DFT results

formula & space group & case & theory & theoretical bandgap [eV] & expt. \\
\hline
Ac2InSe4Br & Pbam & - & HSE06 hybrid DFT & 1.51 & - \\
BiSbS2F2 & P21 & - & HSE06 hybrid DFT & 2.25 & - \\
Ba2Sr2As2Te & R-3m & - & G0W0 with spin-orbit coupling & 2.54 & - \\
rosiaite-type manganese(II) antimonate & - & - & r²SCAN+U & 1.88 & MnSb2O6 (P321): band gap = 1.78 eV (nanostructure, photoacoustic spectroscopy) \\
MgPdBr6 & C2 & - & HSE06 hybrid DFT & 1.72 & - \\
Y4In3Sn & Im-3m & - & DFT (PBE) & 0.00 & - \\
Ag2MnO2 & R-3m & - & r²SCAN+rVV10 & 0.00 & - \\
KAgCO3 (silver potassium carbonate) & Ibca & - & r²SCANh & 3.55 & - \\
HSi2O3Br & R3 & - & HSE06 hybrid DFT & 7.17 & - \\
NaNi3GaO5 & R3m & - & r2SCAN meta-GGA & 0.00 & - \\
Hg2As3I & C2/c & - & HSE06 hybrid DFT & 1.37 & - \\
As2Te3 (diarsenic tritelluride) & P-3m1 & - & HSE06 hybrid DFT & 0.52 & As2Te3 (monoclinic, C2/m): band gap = 1.0 eV (0 K) \\
CaGa3N3 & P3m1 & - & r2SCAN meta-GGA & 1.89 & - \\
LiSiBO4 & I-4 & non-spin-polarized & r2SCAN meta-GGA & 7.40 & - \\
Na3RuO3 & Cmcm & - & r2SCAN meta-GGA & 1.06 & - \\
CsRbAu2 & I41/amd & - & DFT (PBE) & 2.25 & - \\
Al2Si3O8F2 & Cm & - & DD-r²SCANH & 10.89 & - \\
Cs3Rb3SeS2 & P-62m & - & r²SCAN+rVV10 & 2.39 & - \\
FeO(OH) (iron(III) oxyhydroxide) & Pna21 & - & DFT (PBE) & 1.17 & - \\
Sr2As2O7 (strontium diarsenate) & C2/m & - & HSE06 hybrid DFT & 5.57 & - \\
CaReO3 & Cmcm & - & r2SCAN meta-GGA & 1.00 & - \\
Ag2CdSiSe4 & I-42m & - & r²SCAN+rVV10 & 0.78 & - \\
Bi2Si2O7 & P-1 & start: r²SCAN & GW (G0W0 from r²SCAN) & 5.64 & - \\
LiLuW2O8 & P2/c & - & HSE06 hybrid DFT & 5.20 & - \\
IrGe3BAs4 & P1 & - & HSE06 hybrid DFT & 1.67 & - \\
ScTi2Rh4Sb & I4/mmm & - & r2SCAN meta-GGA & 0.00 & - \\
Na6BiH2Br & P63/mmc & - & HSE06 hybrid DFT & 2.20 & - \\
CsRbO & Pnma & - & HSE06 hybrid DFT & 2.44 & - \\
Na2CaHfH8 & I-4 & - & HSE06 hybrid DFT & 3.50 & - \\
Cs12Cr5O16F7 & R3 & - & HSE06 hybrid DFT & 4.41 & - \\
Pt2InSbS2 & P21 & - & r2SCAN meta-GGA & 0.00 & - \\
LiThZn2Si2 & P-3m1 & - & DFT (PBE) & 0.00 & - \\